{"compound": "cubic RuTe2", "system": "biaxially strained by +2% in the (001) plane", "method": "r²SCAN", "ΔE vs. the undeformed cell [meV per atom]": 15.46, "average in-plane stress (tensile positive) [GPa]": 5.324}
{"compound": "ordered Ge0.1Si0.9", "space_group": "R3m, No. 160", "method": "DFT-LDA", "a [Å]": 3.842, "c-axis length [Å]": 47.00, "crystallographic density Dx [g/cm3]": 2.699, "average nearest-neighbor distance ⟨dNN⟩ [Å]": 2.345, "d_min(Si–first shell) [Å]": 2.338, "maximum first-shell bond length around silicon [Å]": 2.385}
{"compound": "Cs2AgLaCl6", "space_group": "Fm-3m", "method": "PBE0@PBE", "calculated lowest direct bandgap [eV]": 6.709}
{"compound": "ordered Nb0.5Ta0.5C", "space_group": "P4/mmm, No. 123", "method": "GGA-PBE", "cell volume per atom [Å³ per atom]": 11.2}
{"compound": "MgBiSbSe4", "space_group": "C2/m, No. 12", "system": "uniaxial [100] strain of +2%", "method": "GGA-PBEsol", "remark": "doubtful: the differences between the cells may be largely numerical noise or rounding", "average electron effective mass [m_e]": 0.27}
{"compound": "ordered GaP0.8As0.2", "space_group": "Imm2, No. 44", "measured": "GaP0.8As0.2 (alloy, F-43m): smallest direct gap = 2.44 eV (polycrystal, 1e+17 carriers per cm³, 300 K, electroreflectance)", "method": "HSE06@PBE", "calculated lowest direct bandgap [eV]": 2.078}
{"compound": "Si-XII", "system": "uniaxial [0001] strain of +1%", "method": "Stillinger-Weber (force field)", "softest optical mode frequency at q = 0 (negative if unstable) [cm⁻¹]": 116.6}
{"compound": "InCl3", "system": "two-dimensional structure", "method": "GGA-PBEsol", "calculated lowest direct bandgap [eV]": 4.000}
{"compound": "SrFe2P4O14", "space_group": "P-1, No. 2", "system": "↑↓↑↓ spin stacking of (001) planes", "method": "SCAN", "remark": "doubtful: it includes the strain energy of another functional's geometry", "relative energy vs. the run started from ferromagnetic order [meV per Fe atom]": -21.35}
{"compound": "ScLuO3", "space_group": "P3m1", "method": "GGA-PBEsol", "remark": "doubtful", "orientationally averaged effective hole mass (harmonic average) [m_e]": 0.774}
{"compound": "A-type Sc2O3", "measured": "Sc2O3 (Ia-3): volume = 11.92 Å³/atom (diffraction)", "method": "LAK", "cell volume per atom [Å³ per atom]": 11.4}
{"compound": "Ti2VCu3", "space_group": "P3m1", "system": "at 15 GPa", "method": "GGA-PBEsol", "DOS within ~0.2 eV of EF [states/eV per atom]": 0.828}
{"compound": "WPF", "space_group": "P-6m2, No. 187", "method": "PBE+U", "DOS within ~0.2 eV of EF [states/eV per atom]": 0.919}
{"compound": "MoSSe", "system": "two-dimensional structure, in-plane strain: -1%, biaxial", "method": "PBE0@PBE", "remark": "doubtful", "ionization potential [eV]": 5.72}
{"compound": "In3As2Sb", "space_group": "P3m1, No. 156", "method": "r²SCAN", "cell volume per atom [Å³ per atom]": 30.7}
{"compound": "WReTe4", "space_group": "P-6m2", "system": "at 4 GPa", "method": "r²SCAN", "calculated E_gap [eV]": 0.00}
{"compound": "TiSiO4", "space_group": "P2/c, No. 13", "method": "rVV10", "remark": "doubtful", "orientationally averaged effective hole mass (harmonic average) [m_e]": 1.673}
{"compound": "ZrV6Sb6", "space_group": "P6/mmm", "method": "GGA-PBE", "formation energy per atom [eV/atom]": -0.20}
{"compound": "Al4B3P7", "space_group": "Cm, No. 8", "system": "biaxially strained by +0.5% in the (001) plane", "method": "PET-OMAD-S+D3(BJ) (machine-learned potential)", "cell volume per atom [Å³ per atom]": 15.9}
{"compound": "LaAgAl3", "space_group": "I4mm, No. 107", "method": "AM05", "DOS within ~0.2 eV of EF [states/eV per atom]": 0.269}
{"compound": "MnFeNi6", "space_group": "P4/mmm, No. 123", "system": "biaxially strained by -2.25% in the (110) plane", "method": "GGA-PBEsol", "remark": "doubtful", "ΔE vs. the undeformed cell [meV per atom]": 15.34}
{"compound": "MgSiN2", "space_group": "R3m, No. 160", "measured": "MgSiN2 (Pna21): smallest direct gap = 6.35 eV (film, optical transmittance)", "method": "HSE06@PBE", "calculated lowest direct bandgap [eV]": 2.788}
{"compound": "GaP", "space_group": "R-3m, No. 166", "system": "biaxially strained by -1% in the (11-20) plane", "measured": "unstrained GaP (phase not stated): hole mass = 0.6 m_e (4 K)", "method": "GGA-PBEsol", "orientationally averaged effective hole mass (harmonic average) [m_e]": 0.223, "ΔE vs. the undeformed cell [meV per atom]": 2.331, "average in-plane stress (tensile positive) [GPa]": -1.868}
{"compound": "GeSi3C3Sn", "space_group": "P3m1, No. 156", "system": "uniaxial [1-100] strain of +0.5%", "method": "GFN1-xTB (tight binding)", "cell volume per atom [Å³ per atom]": 14.4}